As measured, Ag0.5Au0.5 (alloy, Fm-3m) has a formation enthalpy of -0.0412 eV/atom (solid solution). Calculations on AuAg in P6̄m2, No. 187 with DFT-PBE yield a formation energy of -0.04 eV/atom.

With DFT-PBE, we obtain for LiScMn₂O₄ in Pmmm, No. 47 a formation energy of -2.02 eV/atom.

Calculations on Mg₂Cu₅ in I4/mmm, No. 139 with DFT-PBE yield a formation energy of -0.04 eV/atom.

With DFT (r2SCAN), we obtain for Al₃PAsSb in P3m1, No. 156 a formation energy of -0.48 eV/atom.

With DFT (LDA), we obtain for Li6CuCl8 in Fm-3m (remark: doubtful: it includes the strain energy of another functional's geometry) a formation energy of -1.73 eV/atom.

With DFT (r2SCAN), we obtain for ordered Sn₀.₃₇₅Si₀.₆₂₅ in R3m, No. 160 (remark: doubtful: it includes the strain energy of another functional's geometry) a formation energy of 0.15 eV/atom.

With DFT (r2SCAN), we obtain for ordered Ba₀.₅Sr₀.₅TaO₃ in Amm2, No. 38 (remark: doubtful: it includes the strain energy of another functional's geometry) a formation energy of -2.97 eV/atom.

With r2SCAN+D3(BJ), we obtain for W2Nb2S7Se in Pm a formation energy of -1.07 eV/atom.

Calculations on HfSi₂ in P6/mmm, No. 191 with PET-MAD-S 1.6 (machine-learned potential) yield a formation energy of -0.19 eV/atom.

Calculations on RbKPtI₆ in F4̄3m, No. 216 with DFT-PBE (remark: doubtful: it includes the strain energy of another functional's geometry) yield a formation energy of -0.89 eV/atom.

With DFT-PBEsol, we obtain for HfV3N4 in R-3m a formation energy of -1.34 eV/atom.

Calculations on Ca3Mn3SiGe2 in P63/mmc with DFT-PBE yield a formation energy of -0.16 eV/atom.

With MACE-MPA-0+D3(BJ) (machine-learned potential), we obtain for In₂GeHfO₇ in Cm, No. 8 a formation energy of -2.28 eV/atom.

With DFT-PBEsol, we obtain for TaVS₅ in P2/m, No. 10 a formation energy of -0.57 eV/atom.

Calculations on TiVO₄ in Cm, No. 8 with DFT (LDA) (remark: doubtful: it includes the strain energy of another functional's geometry) yield a formation energy of -3.05 eV/atom.

Calculations on LiCd2 in P6/mmm with PET-OMat-S (machine-learned potential) yield a formation energy of -0.19 eV/atom.

Calculations on ordered Ta₀.₅Nb₀.₅C in P3̄m1, No. 164 with DFT-PBEsol yield a formation energy of -0.32 eV/atom.

Calculations on MgZnO2 in P3m1 with vdW-DF-C09 yield a formation energy of -2.21 eV/atom.

With DFT-PBEsol, we obtain for TiNb₇N₈ in P2/m, No. 10 a formation energy of -1.31 eV/atom.

Calculations on CsLiCdF4 in P4/mmm with DFT (r2SCAN) (remark: doubtful: it includes the strain energy of another functional's geometry) yield a formation energy of -2.54 eV/atom.

With PBE+rVV10L, we obtain for WCr₂B₃ in Amm2, No. 38 (remark: doubtful: it includes the strain energy of another functional's geometry) a formation energy of -0.46 eV/atom.

Calculations on ordered ZnS₀.₆Se₀.₂Te₀.₂ in R3m, No. 160 with MACE-MPA-0 (machine-learned potential) yield a formation energy of -0.69 eV/atom.

Calculations on L21 CuNi₂Sn with DFT-PBEsol yield a formation energy of -0.18 eV/atom.

With vdW-DF-cx, we obtain for ordered Cs₀.₅Rb₀.₅GeBr₃ in P4/mmm, No. 123 (remark: doubtful: it includes the strain energy of another functional's geometry) a formation energy of -1.44 eV/atom.

Calculations on Y₂SiGeO₇ in Cm, No. 8 with DFT-PBE (remark: doubtful: it includes the strain energy of another functional's geometry) yield a formation energy of -2.91 eV/atom.

Calculations on FeCoPdNi in Pmmm, No. 47 with SevenNet-0 (machine-learned potential) yield a formation energy of 0.03 eV/atom.

Measurements on CoPt (P4/mmm) find a formation enthalpy of -26.8 kJ/mol (ordered). Calculations on L11 CoPt with DFT-PBE yield a formation energy of -0.03 eV/atom.

Calculations on ordered In₁.₅Al₀.₅AuSb₃ in C222, No. 21 with DFT-PBEsol yield a formation energy of 0.05 eV/atom.

With SevenNet-l3i5 (machine-learned potential), we obtain for Ba₄PtO₆ in R3̄c, No. 167 a formation energy of -2.11 eV/atom.

With DFT-PBE, we obtain for PbSiAs₂ in R3m, No. 160 (remark: doubtful: it includes the strain energy of another functional's geometry) a formation energy of 0.10 eV/atom.

Experiment gives YTaO4 (P2/c) a formation enthalpy of -2067 kJ/mol (M' monoclinic, powder, 298 K, oxide melt solution calorimetry with literature oxide enthalpies). Calculations on M'-YTaO4 in P2/c (started as Pc) with r2SCAN+rVV10 (remark: doubtful: it includes the strain energy of another functional's geometry) yield a formation energy of -3.66 eV/atom.

Calculations on BaSrCrBiSe₆ in F4̄3m, No. 216 with DFT-PBE yield a formation energy of -0.76 eV/atom.